Formula, Space group, Theory, Volume [A^3/atom], measured
CsBrF₂, P6₃/mmc, DFT-r2SCAN, 31, -
L12 VCo₃, -, DFT-PBEsol, 10, VCo3 (P6/mmm): volume = 11.21 Å³/atom (diffraction)